Relaxed structures from a DFT study of Rh on Nb's site in LiNbO3 (R3c)

They can include metastable forms and reference structures, such as a clean host or a free molecule. Learned potentials proposed many of the starting structures, and made any amorphous part.

A periodic cell (Li38Nb37O114Rh, charge +1, atomic moments summing to 2.7 μB), relaxed in r2SCAN:
190
Lattice="7.7065 10.3818 4.6279 12.8441 -1.4831 -4.6279 -5.1376 11.8649 -4.6279" pbc="T T T"
O 8.373 8.972 -7.612
O 6.151 10.507 -7.616
O 8.588 11.662 -7.619
Li 10.279 8.881 -6.953
Li 7.718 13.348 -6.95
Li 5.132 8.903 -6.939
Rh 7.702 10.383 -6.33
Nb 10.277 5.928 -6.237
Nb 2.562 10.382 -6.237
Nb 10.276 14.836 -6.236
O 12.155 3.024 -5.357
O 9.282 4.574 -5.356
O 6.823 5.753 -5.357
O 11.947 5.759 -5.351
O 4.494 7.496 -5.369
O 9.594 7.494 -5.38
O 1.578 9.019 -5.354
O 11.808 9.045 -5.37
O 6.793 9.071 -5.389
O -0.893 10.207 -5.355
O 4.256 10.195 -5.374
O 9.285 10.256 -5.383
O 7.019 11.824 -5.389
O 1.885 11.92 -5.356
O 12.155 11.934 -5.359
O 4.134 13.461 -5.359
O 9.262 13.46 -5.379
O 6.81 14.609 -5.366
O 11.945 14.653 -5.354
O 9.588 16.368 -5.353
O 11.852 17.915 -5.356
Li 10.272 2.967 -4.617
Li 2.58 7.415 -4.622
Li 7.734 7.414 -4.636
Li 12.839 7.426 -4.622
Li 5.116 11.848 -4.634
Li -0.001 11.866 -4.617
Li 10.273 11.9 -4.623
Li 7.699 16.306 -4.621
Li 12.844 16.314 -4.616
Nb 10.277 -0.001 -3.914
Nb 7.703 4.446 -3.917
Nb 12.836 4.448 -3.915
Nb 0.003 8.904 -3.916
Nb 5.109 8.908 -3.917
Nb 10.282 8.867 -3.918
Nb -2.572 13.345 -3.914
Nb 12.848 13.348 -3.917
Nb 2.566 13.351 -3.918
Nb 7.727 13.366 -3.92
Nb 10.279 17.792 -3.913
Nb 15.411 17.801 -3.914
O 6.134 7.547 -3.074
O 8.581 8.722 -3.078
O 5.832 10.449 -3.074
O 10.945 10.438 -3.076
O 8.703 11.97 -3.076
O 6.035 13.156 -3.077
O 11.167 13.17 -3.05
O 8.601 -0.182 -3.043
O 5.813 1.537 -3.042
O 10.968 1.526 -3.035
O 3.556 3.087 -3.038
O 8.702 3.08 -3.044
O 13.834 3.088 -3.045
O 6.029 4.267 -3.041
O 11.163 4.261 -3.037
O 3.249 5.996 -3.047
O 8.391 5.985 -3.045
O 13.52 5.988 -3.037
O 0.995 7.542 -3.039
O 11.25 7.525 -3.036
O -1.676 8.718 -3.048
O 3.46 8.737 -3.037
O 13.73 8.712 -3.048
O 0.676 10.445 -3.036
O 16.096 10.435 -3.038
O -1.596 11.982 -3.036
O 3.556 11.986 -3.047
O 13.837 11.987 -3.041
O 0.882 13.168 -3.044
O 16.31 13.163 -3.043
O -1.891 14.886 -3.041
O 3.248 14.889 -3.04
O 8.405 14.878 -3.037
O 13.532 14.895 -3.042
O 0.992 16.442 -3.042
O 6.137 16.433 -3.048
O 11.276 16.435 -3.036
O 16.405 16.439 -3.042
O 3.462 17.62 -3.038
O 8.601 17.611 -3.039
O 13.742 17.631 -3.036
O 10.959 19.335 -3.043
Li 7.699 1.48 -2.303
Li 0 5.933 -2.301
Li 5.137 5.938 -2.311
Li 10.27 5.92 -2.291
Li 15.412 5.931 -2.3
Li 2.56 10.391 -2.293
Li 7.708 10.38 -2.333
Li 12.838 10.377 -2.312
Li -0.001 14.838 -2.303
Li 5.142 14.827 -2.312
Li 10.287 14.831 -2.293
Li 15.418 14.827 -2.303
Li 7.706 19.279 -2.301
Nb -0.01 2.965 -1.605
Nb 5.13 2.966 -1.602
Nb 10.26 2.961 -1.606
Nb 2.559 7.407 -1.595
Nb 7.702 7.419 -1.615
Nb 12.856 7.412 -1.594
Nb 17.986 7.409 -1.604
Nb 0.001 11.882 -1.606
Nb 5.142 11.866 -1.615
Nb 10.272 11.859 -1.615
Nb 15.414 11.86 -1.602
Nb 2.57 16.319 -1.602
Nb 7.702 16.325 -1.595
Nb 12.854 16.304 -1.604
Nb 5.139 20.771 -1.605
O 1.877 0.061 -0.723
O 4.135 1.605 -0.715
O 1.656 2.778 -0.707
O 6.807 2.787 -0.727
O 4.45 4.508 -0.728
O 9.594 4.499 -0.723
O 1.572 6.05 -0.724
O 6.707 6.059 -0.74
O 11.851 6.053 -0.727
O 4.242 7.241 -0.731
O 9.375 7.235 -0.734
O 14.524 7.238 -0.722
O 17.314 8.947 -0.709
O 1.884 8.956 -0.728
O 7.021 8.959 -0.741
O 12.157 8.953 -0.733
O 4.144 10.509 -0.735
O 9.28 10.499 -0.741
O 14.419 10.5 -0.728
O 19.556 10.495 -0.722
O 1.664 11.688 -0.72
O 6.815 11.687 -0.738
O 11.948 11.679 -0.741
O 17.089 11.68 -0.714
O 4.46 13.408 -0.741
O 9.596 13.401 -0.735
O 14.732 13.403 -0.729
O 1.575 14.956 -0.728
O 6.716 14.951 -0.732
O 11.855 14.958 -0.722
O 4.244 16.138 -0.726
O 9.381 16.136 -0.727
O 1.889 17.861 -0.716
O 7.02 17.858 -0.724
O 4.143 19.422 -0.708
O 1.681 20.591 -0.719
Li 0.002 0.005 -0.004
Li 2.564 4.445 0.014
Li 7.702 4.454 0.012
Li 5.137 8.903 0.01
Li 10.271 8.897 0.009
Li 15.418 8.899 0.015
Li 2.573 13.349 0.012
Li 7.709 13.346 0.009
Li 12.842 13.343 0.012
Li 5.135 17.803 0.014
Nb 5.137 5.936 0.706
Nb 10.276 5.935 0.713
Nb 2.57 10.378 0.713
Nb 7.705 10.381 0.704
Nb 12.84 10.38 0.706
Nb 5.139 14.828 0.705
Nb 10.27 14.831 0.713
O 3.459 5.751 1.587
O 5.823 7.473 1.587
O 10.956 7.472 1.591
O 3.561 9.02 1.591
O 8.7 9.022 1.583
O 13.836 9.018 1.586
O 6.031 10.197 1.583
O 11.164 10.204 1.585
O 8.384 11.922 1.584
O 6.128 13.465 1.586
O 8.598 14.65 1.59
O 5.82 16.372 1.588
Li 7.71 7.42 2.329
Li 5.139 11.858 2.328
Li 10.268 11.866 2.328

A periodic cell (Li38Nb37O114Rh, charge +3, atomic moments summing to 0.9 μB), relaxed in r2SCAN with forces of up to 0.10 eV/Å left:
190
Lattice="7.7065 10.3818 4.6279 12.8441 -1.4831 -4.6279 -5.1376 11.8649 -4.6279" pbc="T T T"
O 8.374 8.987 -7.618
O 6.183 10.494 -7.614
O 8.572 11.661 -7.626
Li 10.31 8.838 -6.997
Li 5.068 8.887 -6.981
Li 7.747 13.387 -6.974
Rh 7.687 10.38 -6.416
Nb 10.29 5.923 -6.244
Nb 2.56 10.368 -6.238
Nb 10.274 14.84 -6.239
O 12.151 3.022 -5.352
O 9.284 4.589 -5.352
O 4.517 7.508 -5.37
O 9.594 7.528 -5.413
O 6.843 9.071 -5.392
O 11.787 9.053 -5.372
O -0.886 10.211 -5.352
O 4.297 10.181 -5.408
O 9.224 10.296 -5.42
O 6.996 11.772 -5.416
O 1.904 11.909 -5.352
O 9.246 13.446 -5.403
O 6.817 14.597 -5.367
O 11.941 14.649 -5.351
O 11.857 17.908 -5.35
O 6.832 5.743 -5.349
O 11.945 5.767 -5.341
O 1.592 9.014 -5.341
O 12.153 11.939 -5.348
O 4.135 13.456 -5.344
O 9.584 16.361 -5.343
Li 10.277 3.002 -4.628
Li 2.571 7.393 -4.621
Li 7.761 7.367 -4.615
Li 12.87 7.419 -4.627
Li 5.073 11.839 -4.576
Li 0.022 11.853 -4.63
Li 10.288 11.947 -4.591
Li 7.69 16.335 -4.625
Li 12.83 16.305 -4.623
Nb 10.236 0.059 -3.985
Nb 7.709 4.443 -3.911
Nb 12.833 4.447 -3.907
Nb 10.326 8.832 -3.918
Nb 0.007 8.907 -3.907
Nb 5.08 8.905 -3.908
Nb -2.538 13.349 -3.949
Nb 2.563 13.348 -3.912
Nb 7.724 13.419 -3.921
Nb 12.846 13.359 -3.918
Nb 10.28 17.777 -3.906
Nb 15.392 17.762 -3.945
O 8.569 8.739 -3.152
O 8.695 11.952 -3.15
O 8.398 5.988 -3.056
O 6.137 7.555 -3.088
O -1.675 8.713 -3.052
O 13.721 8.705 -3.051
O 10.938 10.429 -3.092
O 5.828 10.457 -3.094
O 6.043 13.157 -3.084
O 11.167 13.173 -3.055
O 6.146 16.433 -3.051
O 8.622 -0.193 -3.045
O 5.808 1.535 -3.043
O 10.994 1.482 -2.998
O 3.555 3.085 -3.033
O 8.719 3.066 -3.046
O 13.84 3.09 -3.048
O 11.162 4.243 -3.03
O 6.036 4.262 -3.028
O 3.245 6 -3.049
O 13.516 5.987 -3.03
O 0.995 7.545 -3.03
O 11.239 7.498 -3.02
O 3.448 8.753 -3.026
O 16.099 10.433 -3.028
O 0.665 10.455 -3.026
O -1.64 11.982 -3.003
O 3.555 11.986 -3.047
O 13.841 11.992 -3.028
O 0.866 13.161 -3.044
O 16.314 13.162 -3.038
O -1.9 14.879 -3.043
O 3.242 14.889 -3.029
O 8.428 14.878 -3.019
O 13.535 14.907 -3.042
O 0.997 16.448 -3.043
O 11.287 16.434 -3.025
O 16.403 16.45 -3.042
O 3.465 17.623 -3.033
O 8.604 17.608 -3.031
O 13.75 17.658 -3.019
O 10.952 19.334 -3.048
Li 7.703 10.385 -2.358
Li 7.694 1.472 -2.299
Li -0.001 5.93 -2.305
Li 5.134 5.941 -2.317
Li 10.265 5.901 -2.272
Li 15.416 5.928 -2.303
Li 2.553 10.4 -2.274
Li 12.835 10.37 -2.317
Li -0.001 14.846 -2.304
Li 5.144 14.831 -2.312
Li 10.303 14.83 -2.272
Li 15.425 14.827 -2.3
Li 7.707 19.283 -2.305
Nb -0.01 2.969 -1.608
Nb 5.136 2.973 -1.609
Nb 10.246 2.958 -1.597
Nb 2.554 7.397 -1.585
Nb 7.696 7.423 -1.622
Nb 12.875 7.407 -1.58
Nb 17.989 7.396 -1.606
Nb 10.273 11.849 -1.624
Nb 0.007 11.896 -1.6
Nb 5.149 11.865 -1.61
Nb 15.386 11.859 -1.622
Nb 2.579 16.311 -1.609
Nb 7.696 16.339 -1.581
Nb 12.864 16.296 -1.596
Nb 5.146 20.771 -1.604
O 7.023 8.965 -0.757
O 9.275 10.495 -0.76
O 1.876 0.064 -0.728
O 4.133 1.593 -0.699
O 1.649 2.777 -0.702
O 6.804 2.777 -0.726
O 4.452 4.499 -0.721
O 9.594 4.491 -0.715
O 1.564 6.043 -0.719
O 6.706 6.069 -0.745
O 11.847 6.055 -0.724
O 4.243 7.238 -0.728
O 9.373 7.236 -0.746
O 14.538 7.232 -0.716
O 17.327 8.938 -0.7
O 1.892 8.957 -0.722
O 12.166 8.952 -0.729
O 4.143 10.516 -0.728
O 14.434 10.501 -0.72
O 19.568 10.482 -0.715
O 1.656 11.689 -0.709
O 6.823 11.689 -0.749
O 11.944 11.667 -0.748
O 17.108 11.689 -0.703
O 4.469 13.415 -0.741
O 9.599 13.394 -0.745
O 14.742 13.398 -0.722
O 1.573 14.963 -0.725
O 6.715 14.956 -0.725
O 11.861 14.962 -0.714
O 4.239 16.146 -0.719
O 9.38 16.131 -0.722
O 1.884 17.871 -0.705
O 7.017 17.871 -0.718
O 4.145 19.431 -0.7
O 1.688 20.601 -0.711
Li 2.555 4.448 0.015
Li 7.697 4.458 0.012
Li 5.142 8.905 0.002
Li 10.269 8.898 0
Li 15.425 8.882 0.017
Li 7.712 13.342 0.003
Li 12.837 13.335 0.011
Li 2.581 13.351 0.008
Li 5.14 17.812 0.014
Nb 5.136 5.937 0.708
Nb 10.28 5.941 0.717
Nb 2.572 10.37 0.722
Nb 7.708 10.378 0.698
Nb 12.836 10.374 0.708
Nb 5.141 14.824 0.706
Nb 10.266 14.829 0.716
O 3.46 5.744 1.597
O 5.827 7.471 1.594
O 10.957 7.477 1.596
O 3.564 9.019 1.603
O 8.709 9.026 1.579
O 13.853 9.023 1.599
O 6.035 10.187 1.58
O 11.167 10.205 1.588
O 8.378 11.922 1.581
O 6.125 13.464 1.594
O 8.596 14.645 1.596
O 5.812 16.38 1.598
Li 7.72 7.429 2.305
Li 5.148 11.843 2.291
Li 10.257 11.86 2.302
Li 7.724 10.38 4.535

A periodic cell (Li16Nb15O48Rh, charge +4, net moment 4 μB), relaxed in HSE06 with forces of up to 0.14 eV/Å left:
80
Lattice="-5.1376 -8.8986 0 -10.2753 0 0 -5.1376 -2.9662 -9.2559" pbc="T T T"
Li -7.806 -7.457 -9.235
Li -10.251 -3.036 -9.24
Nb -17.996 -10.405 -8.553
Nb -12.944 -10.245 -8.641
Nb -15.449 -6.081 -8.633
Nb -10.258 -5.939 -8.567
O -6.786 -2.994 -7.771
O -9.484 -10.687 -7.738
O -14.48 -10.617 -7.656
O -14.381 -7.247 -7.662
O -9.222 -7.207 -7.652
O -11.886 -6.267 -7.668
O -14.638 -4.423 -7.75
O -17.423 -8.893 -7.633
O -6.713 -6.13 -7.611
O -9.741 -4.403 -7.636
O -11.927 -2.792 -7.603
O -12.153 -8.996 -7.547
Li -10.217 -8.794 -7.079
Li -12.685 -4.588 -7.068
Li -7.884 -4.547 -6.975
Li -15.424 -8.902 -6.892
Rh -5.291 -3.178 -6.779
Nb -12.83 -7.42 -6.201
Nb -7.692 -7.419 -6.21
Nb -10.306 -2.93 -6.218
O -6.047 -4.316 -5.618
O -8.669 -3.22 -5.351
O -16.045 -10.32 -5.335
O -13.849 -8.716 -5.338
O -8.74 -8.685 -5.3
O -11.19 -7.705 -5.306
O -16.347 -7.634 -5.33
O -8.317 -5.855 -5.349
O -13.421 -5.844 -5.349
O -11.41 -4.215 -5.332
O -4.13 -2.535 -5.214
O -5.215 -1.847 -5.188
Li -10.267 -5.905 -4.893
Li -15.352 -5.966 -4.6
Li -7.581 -10.207 -4.468
Li -7.915 -1.504 -4.508
Nb -15.393 -8.867 -3.901
Nb -7.827 -4.463 -3.863
Nb -10.177 -8.754 -3.795
Nb -12.747 -4.574 -3.803
O -11.847 -9.149 -3.095
O -6.705 -5.72 -3.076
O -4.2 -4.652 -3.104
O -12.253 -2.948 -3.056
O -7.068 -2.918 -3.12
O -6.734 -9.125 -2.999
O -14.772 -7.353 -3.021
O -9.403 -4.623 -2.964
O -9.25 -1.291 -3.035
O -4.094 -1.228 -2.958
O -9.538 -7.293 -2.901
O -11.833 -5.876 -2.926
Li -7.568 -7.427 -2.373
Li -5.127 -2.957 -2.368
Li -10.296 -2.867 -2.394
Li -12.903 -7.522 -2.325
Nb -5.142 -5.898 -1.614
Nb -7.673 -1.519 -1.617
Nb -2.572 -1.482 -1.554
Nb -10.301 -5.964 -1.543
O -13.416 -8.845 -0.786
O -6.186 -7.208 -0.761
O -8.327 -8.849 -0.677
O -13.811 -6.163 -0.695
O -10.983 -4.432 -0.68
O -5.764 -4.387 -0.738
O -8.696 -2.798 -0.729
O -3.553 -2.804 -0.687
O -11.18 -1.714 -0.723
O -6.058 -1.713 -0.719
O -11.242 -7.25 -0.624
O -8.639 -6.038 -0.616
Li -15.38 -8.873 -0.471
Li -7.646 -4.325 -0.012

A periodic cell (Li16Nb15O48Rh, charge +3, net moment 1 μB), relaxed in HSE06 with forces of up to 0.15 eV/Å left:
80
Lattice="-5.1376 -8.8986 0 -10.2753 0 0 -5.1376 -2.9662 -9.2559" pbc="T T T"
Nb -17.948 -10.365 -8.556
Nb -12.877 -10.338 -8.581
Nb -15.411 -5.962 -8.551
Nb -10.268 -5.934 -8.572
O -14.458 -10.635 -7.653
O -9.391 -10.587 -7.656
O -17.362 -8.851 -7.651
O -9.216 -7.195 -7.673
O -11.893 -6.231 -7.679
O -9.711 -4.394 -7.666
O -12.169 -8.949 -7.588
O -14.393 -7.226 -7.646
O -6.728 -6.084 -7.608
O -14.753 -4.361 -7.631
O -11.925 -2.784 -7.592
O -6.646 -2.838 -7.624
Li -10.203 -8.785 -7.032
Li -12.751 -4.57 -7.034
Li -7.852 -4.469 -7.017
Li -15.408 -8.895 -6.91
Rh -5.13 -2.958 -6.501
Nb -12.84 -7.431 -6.214
Nb -7.688 -7.41 -6.221
Nb -10.291 -2.954 -6.215
O -10.986 -10.534 -5.409
O -8.754 -8.697 -5.36
O -13.421 -5.876 -5.353
O -5.974 -4.289 -5.368
O -13.904 -3.05 -5.422
O -16.035 -10.335 -5.345
O -13.853 -8.72 -5.343
O -11.191 -7.686 -5.323
O -16.348 -7.64 -5.338
O -8.287 -5.851 -5.341
O -11.343 -4.259 -5.334
O -8.652 -3.229 -5.346
Li -10.26 -5.924 -4.736
Li -7.676 -10.257 -4.587
Li -15.327 -6.009 -4.601
Li -7.818 -1.514 -4.566
Nb -15.407 -8.895 -3.903
Nb -10.233 -8.798 -3.858
Nb -12.773 -4.528 -3.855
Nb -7.791 -4.462 -3.858
O -11.88 -9.122 -3.052
O -4.212 -4.657 -3.114
O -7.069 -2.925 -3.082
O -4.135 -1.328 -3.116
O -6.777 -9.131 -3.041
O -14.784 -7.364 -3.037
O -6.722 -5.742 -3.035
O -9.388 -4.652 -2.963
O -12.214 -2.955 -3.041
O -9.259 -1.307 -3.035
O -9.591 -7.353 -2.944
O -11.84 -5.814 -2.944
Li -5.133 -2.964 -2.374
Li -12.886 -7.467 -2.326
Li -7.64 -7.444 -2.34
Li -10.271 -2.909 -2.326
Nb -5.146 -5.92 -1.607
Nb -7.69 -1.474 -1.603
Nb -2.562 -1.499 -1.607
Nb -10.28 -5.923 -1.523
O -8.314 -8.872 -0.704
O -13.452 -8.84 -0.739
O -6.156 -7.231 -0.728
O -13.798 -6.153 -0.702
O -5.766 -4.4 -0.739
O -8.716 -2.764 -0.7
O -3.58 -2.794 -0.739
O -11.211 -1.712 -0.717
O -6.069 -1.698 -0.721
O -11.251 -7.255 -0.644
O -8.636 -6.115 -0.624
O -10.926 -4.418 -0.643
Li -15.392 -8.887 -0.206
Li -7.676 -4.378 -0.009
Li -2.619 -4.446 0.001
Li -5.098 -0.05 -0.007

A periodic cell (Li16Nb15O48Rh, charge +2, net moment 2 μB), relaxed in HSE06 with forces of up to 0.18 eV/Å left:
80
Lattice="-5.1376 -8.8986 0 -10.2753 0 0 -5.1376 -2.9662 -9.2559" pbc="T T T"
Nb -12.856 -10.377 -8.558
Nb -10.271 -5.936 -8.567
Nb -17.985 -10.382 -8.536
Nb -15.409 -5.921 -8.532
O -14.481 -10.623 -7.663
O -9.389 -10.61 -7.651
O -9.242 -7.215 -7.671
O -11.9 -6.213 -7.68
O -9.692 -4.403 -7.671
O -6.709 -2.857 -7.67
O -17.371 -8.865 -7.644
O -12.195 -8.923 -7.617
O -14.403 -7.22 -7.645
O -6.75 -6.122 -7.636
O -14.762 -4.371 -7.615
O -11.9 -2.794 -7.613
Li -10.232 -8.838 -7.006
Li -12.782 -4.547 -7.025
Li -7.801 -4.468 -7.028
Li -15.413 -8.897 -6.932
Rh -5.186 -2.954 -6.429
Nb -12.844 -7.43 -6.225
Nb -7.694 -7.407 -6.228
Nb -10.28 -2.952 -6.232
O -10.94 -10.489 -5.447
O -8.752 -8.695 -5.357
O -13.433 -5.878 -5.359
O -8.291 -5.851 -5.353
O -6.008 -4.24 -5.411
O -8.634 -3.219 -5.359
O -16.029 -10.34 -5.347
O -13.852 -8.725 -5.347
O -11.2 -7.675 -5.334
O -16.352 -7.643 -5.341
O -11.334 -4.255 -5.349
O -13.832 -3.027 -5.33
Li -10.261 -5.923 -4.699
Li -7.678 -10.275 -4.61
Li -15.349 -5.987 -4.63
Li -7.782 -1.51 -4.588
Nb -15.404 -8.896 -3.901
Nb -10.24 -8.805 -3.87
Nb -12.786 -4.513 -3.875
Nb -7.787 -4.452 -3.869
O -11.891 -9.125 -3.059
O -6.71 -5.741 -3.063
O -4.212 -4.659 -3.104
O -7.08 -2.926 -3.063
O -4.138 -1.321 -3.103
O -6.775 -9.124 -3.044
O -14.774 -7.37 -3.036
O -9.603 -7.358 -2.97
O -11.838 -5.805 -2.975
O -9.381 -4.65 -2.985
O -12.216 -2.949 -3.04
O -9.27 -1.311 -3.029
Li -5.139 -2.963 -2.374
Li -12.867 -7.454 -2.313
Li -7.657 -7.43 -2.335
Li -10.279 -2.928 -2.312
Nb -5.143 -5.922 -1.61
Nb -7.7 -1.476 -1.599
Nb -2.568 -1.495 -1.609
Nb -10.289 -5.925 -1.52
O -8.334 -8.87 -0.727
O -13.467 -8.846 -0.733
O -11.271 -7.253 -0.661
O -6.159 -7.227 -0.74
O -13.802 -6.149 -0.701
O -8.643 -6.124 -0.658
O -10.922 -4.413 -0.659
O -5.773 -4.403 -0.742
O -8.714 -2.77 -0.7
O -3.582 -2.795 -0.74
O -11.217 -1.707 -0.716
O -6.073 -1.696 -0.724
Li -15.409 -8.887 -0.13
Li -7.692 -4.409 -0.006
Li -2.6 -4.446 0
Li -5.12 -0.03 -0.009

A periodic cell (Li16Nb15O48Rh, charge +1, net moment 3 μB), relaxed in HSE06 with forces of up to 0.17 eV/Å left:
80
Lattice="-5.1376 -8.8986 0 -10.2753 0 0 -5.1376 -2.9662 -9.2559" pbc="T T T"
Nb -10.27 -5.931 -8.556
Nb -17.993 -10.383 -8.53
Nb -12.832 -10.386 -8.531
Nb -15.408 -5.918 -8.532
O -14.475 -10.613 -7.662
O -17.358 -8.863 -7.655
O -14.406 -7.232 -7.658
O -9.263 -7.229 -7.667
O -11.903 -6.172 -7.673
O -6.763 -6.142 -7.656
O -9.662 -4.411 -7.663
O -11.864 -2.793 -7.651
O -9.353 -10.613 -7.624
O -12.204 -8.878 -7.646
O -14.789 -4.403 -7.611
O -6.692 -2.793 -7.612
Li -15.409 -8.898 -6.95
Li -10.256 -8.886 -6.984
Li -12.827 -4.482 -6.988
Li -7.722 -4.451 -6.969
Rh -5.144 -2.966 -6.318
Nb -12.846 -7.419 -6.236
Nb -7.7 -7.414 -6.237
Nb -10.284 -2.954 -6.236
O -10.943 -10.435 -5.39
O -16.04 -10.34 -5.356
O -13.855 -8.715 -5.355
O -8.736 -8.713 -5.358
O -13.455 -5.876 -5.361
O -8.308 -5.87 -5.357
O -11.326 -4.255 -5.355
O -6.057 -4.255 -5.391
O -13.866 -3.102 -5.374
O -11.211 -7.667 -5.344
O -16.357 -7.633 -5.345
O -8.651 -3.204 -5.348
Li -15.375 -5.944 -4.66
Li -10.262 -5.928 -4.662
Li -7.749 -1.5 -4.654
Li -7.695 -10.323 -4.637
Nb -15.408 -8.896 -3.909
Nb -10.248 -8.857 -3.899
Nb -12.816 -4.492 -3.895
Nb -7.748 -4.447 -3.898
O -11.899 -9.13 -3.064
O -6.706 -5.748 -3.059
O -4.206 -4.67 -3.068
O -12.224 -2.935 -3.059
O -7.072 -2.929 -3.06
O -4.136 -1.311 -3.061
O -6.773 -9.115 -3.039
O -14.775 -7.382 -3.029
O -9.628 -7.37 -3.003
O -11.844 -5.778 -3.003
O -9.358 -4.665 -3.014
O -9.278 -1.312 -3.033
Li -5.132 -2.97 -2.364
Li -12.848 -7.438 -2.322
Li -7.682 -7.42 -2.336
Li -10.278 -2.953 -2.332
Nb -5.143 -5.928 -1.606
Nb -7.704 -1.478 -1.607
Nb -2.567 -1.486 -1.605
Nb -10.275 -5.928 -1.542
O -13.473 -8.855 -0.726
O -8.328 -8.868 -0.712
O -11.281 -7.246 -0.695
O -6.148 -7.239 -0.722
O -13.798 -6.151 -0.701
O -8.642 -6.141 -0.681
O -10.914 -4.409 -0.696
O -5.774 -4.409 -0.738
O -8.711 -2.777 -0.711
O -3.573 -2.794 -0.735
O -11.213 -1.698 -0.713
O -6.076 -1.694 -0.726
Li -15.408 -8.89 -0.045
Li -7.698 -4.425 -0.011
Li -2.58 -4.448 -0.009
Li -5.127 -0.009 -0.014

A periodic cell (Li16Nb15O48Rh, net moment 2 μB), relaxed in HSE06 with forces of up to 0.13 eV/Å left:
80
Lattice="-5.1376 -8.8986 0 -10.2753 0 0 -5.1376 -2.9662 -9.2559" pbc="T T T"
Nb -17.987 -10.369 -8.543
Nb -12.829 -10.377 -8.533
Nb -15.411 -5.931 -8.547
Nb -10.264 -5.934 -8.54
O -14.47 -10.611 -7.663
O -17.341 -8.856 -7.666
O -12.215 -8.863 -7.654
O -14.408 -7.245 -7.665
O -9.279 -7.246 -7.657
O -11.91 -6.157 -7.673
O -6.775 -6.16 -7.688
O -11.859 -2.785 -7.659
O -9.344 -10.581 -7.631
O -14.799 -4.426 -7.618
O -9.647 -4.416 -7.649
O -6.674 -2.776 -7.616
Li -15.409 -8.895 -6.951
Li -12.851 -4.46 -6.982
Li -10.282 -8.926 -6.911
Li -7.667 -4.451 -6.926
Rh -5.127 -2.947 -6.341
Nb -12.852 -7.402 -6.231
Nb -7.7 -7.415 -6.23
Nb -10.283 -2.954 -6.23
O -16.049 -10.332 -5.36
O -13.85 -8.713 -5.352
O -13.484 -5.858 -5.366
O -8.317 -5.884 -5.37
O -11.337 -4.253 -5.361
O -13.906 -3.111 -5.381
O -10.929 -10.335 -5.336
O -8.699 -8.716 -5.346
O -16.343 -7.623 -5.344
O -11.228 -7.617 -5.346
O -6.153 -4.231 -5.348
O -8.676 -3.172 -5.324
Li -5.142 -5.884 -4.699
Li -7.684 -1.501 -4.66
Li -7.705 -10.334 -4.635
Li -10.239 -5.934 -4.629
Nb -10.306 -8.959 -3.955
Nb -15.403 -8.891 -3.91
Nb -12.823 -4.496 -3.896
Nb -7.658 -4.43 -3.937
O -9.328 -4.696 -3.06
O -4.206 -4.664 -3.055
O -12.223 -2.938 -3.066
O -11.927 -9.124 -3.026
O -6.77 -9.117 -3.037
O -14.769 -7.38 -3.026
O -9.667 -7.408 -3.042
O -11.862 -5.78 -3.019
O -6.692 -5.764 -3.039
O -7.087 -2.93 -3
O -9.281 -1.31 -3.032
O -4.129 -1.32 -3.04
Li -7.72 -7.429 -2.365
Li -12.837 -7.435 -2.305
Li -10.254 -2.994 -2.35
Li -5.134 -2.968 -2.346
Nb -10.237 -5.953 -1.612
Nb -5.147 -5.932 -1.604
Nb -7.703 -1.473 -1.593
Nb -2.57 -1.487 -1.606
O -13.488 -8.854 -0.71
O -8.323 -8.876 -0.704
O -11.276 -7.238 -0.718
O -6.137 -7.247 -0.712
O -8.622 -6.163 -0.707
O -13.789 -6.144 -0.712
O -10.884 -4.429 -0.739
O -5.77 -4.413 -0.728
O -8.713 -2.781 -0.708
O -3.574 -2.797 -0.727
O -11.214 -1.708 -0.722
O -6.077 -1.691 -0.707
Li -15.407 -8.9 -0.017
Li -10.27 -8.892 -0.014
Li -12.825 -4.452 -0.015
Li -7.706 -4.433 -0.015

A periodic cell (Li16Nb15O48Rh, charge -1, net moment 1 μB), relaxed in HSE06 with forces of up to 0.21 eV/Å left:
80
Lattice="-5.1376 -8.8986 0 -10.2753 0 0 -5.1376 -2.9662 -9.2559" pbc="T T T"
Li -10.263 -11.852 -9.24
Nb -17.969 -10.369 -8.554
Nb -12.845 -10.379 -8.546
Nb -15.412 -5.931 -8.545
Nb -10.271 -5.931 -8.533
O -14.482 -10.6 -7.67
O -12.214 -8.864 -7.667
O -17.329 -8.846 -7.669
O -9.287 -7.25 -7.656
O -14.413 -7.248 -7.667
O -6.782 -6.152 -7.685
O -11.912 -6.139 -7.661
O -9.627 -4.422 -7.651
O -11.832 -2.79 -7.683
O -9.293 -10.584 -7.628
O -14.821 -4.431 -7.606
O -6.698 -2.764 -7.618
Li -15.409 -8.901 -6.964
Li -10.279 -8.954 -6.934
Li -12.879 -4.413 -6.945
Li -7.641 -4.441 -6.927
Rh -5.127 -2.949 -6.351
Nb -12.85 -7.412 -6.229
Nb -7.703 -7.418 -6.231
Nb -10.278 -2.961 -6.227
O -16.057 -10.335 -5.359
O -13.846 -8.733 -5.353
O -11.221 -7.633 -5.353
O -8.336 -5.9 -5.362
O -11.297 -4.267 -5.368
O -10.893 -10.346 -5.315
O -8.689 -8.722 -5.345
O -16.343 -7.617 -5.344
O -13.492 -5.91 -5.347
O -6.182 -4.254 -5.261
O -13.802 -3.196 -5.322
O -8.673 -3.163 -5.324
Li -7.738 -10.392 -4.699
Li -5.135 -5.886 -4.681
Li -7.682 -1.512 -4.675
Li -10.268 -5.928 -4.618
Nb -10.304 -8.968 -3.956
Nb -7.603 -4.439 -3.966
Nb -15.411 -8.895 -3.911
Nb -12.889 -4.403 -3.945
O -9.67 -7.416 -3.052
O -11.859 -5.729 -3.055
O -9.319 -4.701 -3.055
O -11.933 -9.12 -3.03
O -6.774 -9.107 -3.033
O -14.767 -7.389 -3.023
O -6.699 -5.787 -3.01
O -4.204 -4.67 -3.01
O -12.204 -2.917 -3.032
O -7.093 -2.931 -2.987
O -9.294 -1.312 -3.023
O -4.138 -1.319 -3.023
Li -7.747 -7.42 -2.359
Li -10.245 -3.014 -2.369
Li -12.813 -7.387 -2.347
Li -5.144 -2.97 -2.334
Nb -10.257 -5.914 -1.669
Nb -5.148 -5.934 -1.597
Nb -7.707 -1.476 -1.601
Nb -2.564 -1.486 -1.604
O -11.287 -7.22 -0.754
O -13.488 -8.861 -0.709
O -8.334 -8.871 -0.71
O -6.13 -7.257 -0.704
O -8.645 -6.166 -0.721
O -13.792 -6.142 -0.704
O -10.89 -4.406 -0.736
O -5.779 -4.416 -0.716
O -8.716 -2.774 -0.698
O -3.569 -2.795 -0.721
O -11.215 -1.68 -0.7
O -6.077 -1.688 -0.709
Li -10.281 -8.867 -0.039
Li -12.819 -4.453 -0.03
Li -7.722 -4.451 -0.033
